YSe₂ (space group P4/nmm, #129)
functional: DFT-r2SCAN
volume per atom: 22.9 Å3/atom

ordered Na₁.₅Li₀.₅Mo₃Se₄ (space group P1̄, #2)
functional: DFT-r2SCAN
volume per atom: 20.2 Å3/atom

Sr₄Sb₂O (space group I4̄2d, #122)
functional: DFT-r2SCAN
volume per atom: 40.5 Å3/atom

Mg₂NiW₂TeO₁₂ (space group P2/c, #13)
functional: DFT-HSE06
volume per atom: 10.9 Å3/atom

Bi₂TeS₂ (space group Pnma, #62)
functional: rev-vdW-DF2
volume per atom: 29.6 Å3/atom

Pt₈Ge₅As₃Se₈ (space group P1, #1)
functional: DFT-r2SCAN
volume per atom: 18.9 Å3/atom

Cu2SiSe3 (space group Cmc21)
functional: r2SCAN+rVV10
volume per atom: 20.4 Å3/atom

Sc₈Ti₁₃C₁₉ (space group P3̄, #147)
functional: DFT-r2SCAN
volume per atom: 12.0 Å3/atom

LuOF (space group R3̄m, #166)
functional: DFT-r2SCAN
volume per atom: 12.5 Å3/atom

Cs₅Cu₃Sn₂S₈ (space group P1, #1)
functional: r2SCAN+rVV10
volume per atom: 30.6 Å3/atom

Zn3BN3 (space group P4/mmm)
functional: DFT-r2SCAN
volume per atom: 10.4 Å3/atom

Cs18Br19 (space group P2/m)
functional: r2SCAN+rVV10
volume per atom: 41.5 Å3/atom

PbAs₂O₆ (space group P2₁/m, #11)
functional: DFT-r2SCAN
volume per atom: 13.2 Å3/atom

LiVO₃ (space group P1̄, #2)
functional: r2SCAN+U
volume per atom: 12.2 Å3/atom

NdRuSi (space group P4/nmm)
functional: r2SCAN+rVV10
volume per atom: 20.3 Å3/atom
experimental value: volume 19.98 Å³/atom (diffraction)

Sr₄AcAsSe₄ (space group I4/m, #87)
functional: r2SCAN+rVV10
volume per atom: 31.1 Å3/atom

Re2O7 (space group P-1)
functional: DFT-r2SCAN
volume per atom: 15.0 Å3/atom
experimental value: Re2O7 (P212121): volume 14.38 Å³/atom (diffraction)

IrPS (space group P2₁3, #198)
functional: r2SCAN+rVV10
volume per atom: 15.1 Å3/atom

KScTeSe (space group R3m, #160)
functional: r2SCAN+rVV10
volume per atom: 28.7 Å3/atom

Hf₃NbC₃N (space group Pm3̄m, #221)
functional: DFT-r2SCAN
volume per atom: 11.9 Å3/atom

α-Al2O3 (space group R-3c)
functional: DFT-HSE06
volume per atom: 8.5 Å3/atom
experimental value: volume 8.53 Å³/atom (diffraction)

KIrGe (space group P4/nmm)
functional: DFT-r2SCAN
volume per atom: 24.1 Å3/atom

Th2Pd2Sn (space group P4/mbm)
functional: DFT (LDA)
volume per atom: 22.7 Å3/atom

ordered Rb₀.₂₅Li₀.₇₅O (space group C2/m, #12)
functional: DFT-r2SCAN
volume per atom: 15.6 Å3/atom